Calculations on K3CuF6 (No. 14) with DFT-r2SCAN yield a calculated minimum vertical gap between the valence and conduction bands of 2.33 eV.

With DFT-HSE06, we obtain for Ba3CaBe4(CN2)2N4 (No. 125) a calculated minimum vertical gap between the valence and conduction bands of 3.11 eV and a calculated energy gap including spin-orbit interaction of 3.11 eV.

With DFT-HSE06, we obtain for Ba3Sc2HfO8 (P4/mmm) a calculated minimum vertical gap between the valence and conduction bands of 3.16 eV.

With DFT-HSE06, we obtain for SnGe8 (No. 147) a calculated minimum vertical gap between the valence and conduction bands of 0.43 eV and a calculated energy gap including spin-orbit interaction of 0.31 eV.

Experimentally, ZrIrSb (F-43m) has a smallest direct gap of 1.9 eV (powder, diffuse reflectance). Calculations on ZrIrSb (No. 216) with DFT-r2SCAN yield a calculated minimum vertical gap between the valence and conduction bands of 2.05 eV.

Calculations on RbB4CN3 (No. 51) with DFT-HSE06 yield a calculated minimum vertical gap between the valence and conduction bands of 2.54 eV and a calculated energy gap including spin-orbit interaction of 2.01 eV.

Calculations on Y2ThGeON4 (No. 140) with DFT-HSE06 yield a calculated minimum vertical gap between the valence and conduction bands of 3.65 eV and a calculated energy gap including spin-orbit interaction of 3.48 eV.

Calculations on NaNbN2 (No. 155) with DFT-HSE06 yield a calculated minimum vertical gap between the valence and conduction bands of 2.54 eV.

With DFT-HSE06, we obtain for KTlInAlTe4 (No. 125) a calculated minimum vertical gap between the valence and conduction bands of 1.63 eV and a calculated energy gap including spin-orbit interaction of 1.32 eV.

With DFT-HSE06, we obtain for CaMgCl4 (No. 10) a calculated minimum vertical gap between the valence and conduction bands of 6.27 eV.

With DFT-HSE06, we obtain for SrWO4 (P4/nbm) a calculated minimum vertical gap between the valence and conduction bands of 5.36 eV.

With DFT-HSE06, we obtain for Cs2Ba3Mo3Re2O20 (No. 122) a calculated minimum vertical gap between the valence and conduction bands of 4.71 eV.

Measurements on Ta2O5 (Amm2) find a band gap of 4.0 eV (powder, diffuse reflectance). Measurements on Ta2O5 (phase not stated) find a band gap of 4.0 eV (approximate). Measurements on Ta2O5 (α (tetragonal)) find a density of 8.37 g/cm³ (296 K). With DFT-HSE06, we obtain for Ta2O5 (Pnma) a calculated minimum vertical gap between the valence and conduction bands of 4.57 eV, a calculated energy gap including spin-orbit interaction of 4.51 eV, a calculated density of 5.88 g cm⁻³ and an energy above the convex hull of competing phases of 33 meV atom⁻¹.

Calculations on CaPbV2O8 (No. 5) with r2SCAN+U yield a calculated minimum vertical gap between the valence and conduction bands of 1.61 eV.

With DFT-HSE06, we obtain for W8Sb3As3Se16 (No. 143) a calculated minimum vertical gap between the valence and conduction bands of 1.65 eV and a calculated energy gap including spin-orbit interaction of 1.24 eV.

With DFT-HSE06, we obtain for ZnIn2GeN4 (No. 82) a calculated minimum vertical gap between the valence and conduction bands of 1.47 eV and a calculated energy gap including spin-orbit interaction of 1.47 eV.